Calculated properties

According to PBEsol, Ti2Ru3PtAl2 [No. 123] has a c33 of 412.9 GPa, a c44 of 96.22 GPa, a Poisson's ratio (Hill) of 0.292, a longitudinal sound speed in the polycrystalline material of 6.181 km s⁻¹, a polycrystalline transverse sound velocity of 3.350 km s⁻¹ and a Debye characteristic temperature from elastic data of 462.8 K.

According to r2SCAN, Hf2V3Ag [No. 166] has an atomic volume of 16.7 A^3/atom.

At the rMS-RPBEl level, A15 Ta3Au shows an atomic volume of 17.5 A^3/atom. Experimentally, it has a volume of 17.78 Å³/atom (diffraction).

At the r2SCAN level, Nb7Ge [No. 200] (remark: without LO-TO splitting) shows a highest-frequency Γ mode without LO–TO splitting of 259 cm⁻¹.

According to r2SCAN, ordered PbSe0.8Te0.2 [No. 71] has a hole effective mass mh* harmonically averaged over directions of 0.130 m_0.

At the EAM (force field) level, MgAg2Al2 [No. 12] ((001) plane strained biaxially by +3.6%, remaining dimensions unchanged) (remark: doubtful: it relaxed to a cell whose proportions differ from the given one's by over 8%; without LO-TO splitting) shows a highest-frequency Γ mode without LO–TO splitting of 212 cm⁻¹.

At the M05 level, gamma-InSe shows a theoretical electronic band gap of 2.01 eV. Experiment gives it a band gap of 1.29 eV (γ).

According to MS0, Sc3As2S [Immm] (-2% biaxial strain in the (100) plane) has an atomic volume of 19.2 A^3/atom.

According to PBEsol, cubic CdSe [No. 216] has an atomic volume of 28.1 A^3/atom. In the lab, CdSe (P63mc) shows a volume of 28.05 Å³/atom (diffraction).

According to PBEsol, WNi3 [No. 221] has a lowest optical-branch frequency at the BZ center (negative for an imaginary mode) of 154.3 cm⁻¹.

At the r2SCAN level, HfV4W [No. 216] shows an atomic volume of 15.0 A^3/atom.

According to RPA@r2SCAN, Ru2SiP [No. 123] has a formation energy of -0.35 eV per atom.

According to PBEsol+DMFT, CoGa2 [No. 123] has a maximum dynamically screened moment of a d shell in the paramagnetic state of 0.129 Bohr magnetons, a highest instantaneous on-site magnetic moment of the d electrons of 1.368 Bohr magnetons and an effective mass enhancement of 1.247.

According to QSGW, halite (NaCl) ((110) biaxial strain, ε = +1.6%) has a theoretical lowest direct band-gap energy E_dir of 9.259 eV. Measurements on unstrained NaCl (NaCl structure, Fm-3m) find a band gap of 8.6 eV.

At the MS2 level, TaSiGe [No. 129] shows a theoretical electronic band gap of 0.00 eV. In the lab, TaSiGe (phase not stated) shows a band gap of 0 eV (metallic, no gap).

At the PET-OMAD-S (machine-learned potential) level, AuAgIn4 [No. 10] (fixed AuAgSn4 cell) shows a lowest optical-branch frequency at the BZ center (negative for an imaginary mode) of 41.67 cm⁻¹.

According to HSE06, InGa2Sn [Fm-3m] (remark: doubtful) has a density of states N(E) averaged over approximately EF ± 0.2 eV of 0.603 states/eV per atom.

According to r2SCAN, Ba3Hf2O7 [No. 139] ((100) biaxial strain, ε = +0.75%) (remark: without LO-TO splitting) has a highest-frequency Γ mode without LO–TO splitting of 656 cm⁻¹.

According to HSE06, rutile RuO2 has a formation energy of -0.98 eV per atom. When it is measured, the formation enthalpy is -305.1 kJ/mol (298 K, Kubaschewski thermochemical tables).

According to HSE06, BaGa4Al3 [No. 123] has a theoretical electronic band gap of 0.00 eV.

At the r2SCAN level, wolframite-type MgMoO4 (remark: without LO-TO splitting) shows a highest-frequency Γ mode without LO–TO splitting of 903 cm⁻¹.

According to HSE06, CdSn3 [No. 139] has a theoretical electronic band gap of 0.00 eV.

At the PET-OMat-S (machine-learned potential) level, CrB2 [No. 166] shows a formation energy of -0.41 eV per atom. Measurements on CrB2 (hexagonal, P6/mmm) find a formation enthalpy of -30 kcal/mol.

At the PET-OMat-S (machine-learned potential) level, ZnTl2SnAs4 [No. 121] shows a lowest optical-branch frequency at the BZ center (negative for an imaginary mode) of 28.70 cm⁻¹.

At the HSE06 level, MgAgAs-type TiPtGe ((110) biaxial strain, ε = +3%) shows a theoretical lowest direct band-gap energy E_dir of 2.240 eV.

According to WC, ordered In0.25Al0.75P [No. 115] has a theoretical electronic band gap of 1.43 eV.

At the PET-OMat-S (machine-learned potential) level, MgCuIn [No. 216] shows a lowest optical-branch frequency at the BZ center (negative for an imaginary mode) of 143.5 cm⁻¹.

According to r2SCAN-L, Cd6Si2N [No. 225] has an atomic volume of 19.6 A^3/atom.

At the RPA@r2SCAN level, HfZrMoIr [No. 216] shows a formation energy of -0.57 eV per atom.

According to LDA, CdI2-type SnSe2 has an atomic volume of 24.7 A^3/atom. In experiments on it, the volume is 25.64 Å³/atom (diffraction).

According to HSE06, MgAgGaSe3 [No. 8] has a theoretical electronic band gap of 1.28 eV.

At the LDA level, ScAl2N3 [No. 119] ([001] axis strained uniaxially by -1%) shows a theoretical electronic band gap of 2.28 eV.